[DFT-r2SCAN] hexagonal scandium gold germanide (ScAuGe) [#186], at 10 GPa: lattice constant a = 4.243 Å, lattice constant c = 6.658 Å, density = 10.06 g/cm³, mean distance to the nearest neighbour = 2.618 Å, shortest distance from Au to its first shell of neighbours = 2.533 Å, longest distance from Au to its first shell of neighbours = 2.790 Å [experimental value: ScAuGe (P63mc) at ambient pressure: a = 4.308 Å (Guinier powder X-ray diffraction)]
[Tersoff (force field)] SiC [Amm2], +3% biaxial strain in the (001) plane, other dimensions held (remark: doubtful: the result may have an error that comes from the set-up or the analysis; without LO-TO splitting): highest zone-center phonon frequency = 1528 cm⁻¹ [experimental value: unstrained SiC (3-layer polytype, F-43m): highest zone-centre phonon 795 cm⁻¹ (Raman)]
[DFT-PBE] rock-salt nickel oxide (remark: not the ground state): volume = 9.3 Å³ per atom [experimental value: volume 9.08 Å³/atom (diffraction)]
[optB88-vdW] trigonal niobium molybdenum sulfide (NbMoS4) [#164], -0.8% biaxial strain in the (0001) plane (remark: doubtful: the average over energy may be far from the value at the Fermi level itself, and can even change the other way): density of states within about 0.4 eV of the Fermi level = 0.354 states/eV per atom
[DFT-PBE] Ta5O12 [C2]: volume = 17.0 Å³ per atom
[PET-OMat-S (machine-learned potential)] monoclinic ordered PtS0.5Se1.5 [#8] (remark: doubtful: it includes the strain energy of another functional's geometry): formation energy = -0.37 eV per atom
[DFT-r2SCAN] tetragonal VRh2Sn intermetallic [#139]: density of states within about 0.2 eV of the Fermi level = 0.689 states/eV per atom, mean Fermi velocity = 3.126 10⁵ m/s, spin polarisation near the Fermi level = 59.41 %, largest spin moment on one atom = 1.711 μB
[MS2] hexagonal scandium aluminum arsenide (ScAl2As3) [#187]: density of states within about 0.2 eV of the Fermi level = 0.197 states/eV per atom